Computed values

Within r2SCAN+rVV10, rhombohedral Mg$_2$Hg$_2$S$_3$Se (No. 160) (in the Mg$_2$Cd$_2$S$_3$Se lattice) is found to have a theoretical band gap of 0.64 eV.

Within DFT-HSE06, cubic VNb (No. 227) (in the TaNb lattice) is found to have a theoretical band gap of 0.00 eV.

Within evGW@r2SCAN, monoclinic In$_2$Al$_2$N$_3$P (No. 5) is found to have a theoretical band gap of 1.45 eV.

Within M11, trigonal YCuS$_2$ (No. 156) (in the YCuSe$_2$ lattice) is found to have a theoretical band gap of 7.59 eV.

Within DFT-r2SCAN, tetragonal CuHg$_2$AlS$_4$ (No. 121) is found to have a theoretical band gap of 0.55 eV.

Experimentally, LiF (Fm-3m) has a band gap of 13.6 eV (direct, at zone centre). Within DFT-HSE06, B1 LiF is found to have a theoretical band gap of 11.52 eV.

Within HSE06+D3, rhombohedral Zr$_3$SeS$_5$ (No. 146) is found to have a theoretical band gap of 1.68 eV.

Within DFT-HSE06, cubic Nb$_3$W (No. 223) (+3.38% [001]/[110] shear strain) is found to have a theoretical band gap of 0.00 eV.

As measured, MgO (rock-salt, Fm-3m) has a band gap of 8.0 eV (approximate value). Within HSE03, hexagonal MgO (No. 186) is found to have a theoretical band gap of 4.99 eV.

Measurements on Zn0.75Mg0.25S (alloy, P63mc) find a band gap of 3.95 eV (film, 300 K, optical transmission). Within DFT-r2SCAN, cubic MgZn$_3$S$_4$ (No. 215) is found to have a theoretical band gap of 2.96 eV.

In the lab, PbO (tetragonal, P4/nmm) shows a band gap of 1.9 eV (indirect). cubic PbO (No. 198) was studied in DFT-HSE06, where its theoretical band gap equals 3.14 eV.

Within DD-r2SCANH, tetragonal NaK$_2$Br$_3$ (No. 139) is found to have a theoretical band gap of 7.37 eV.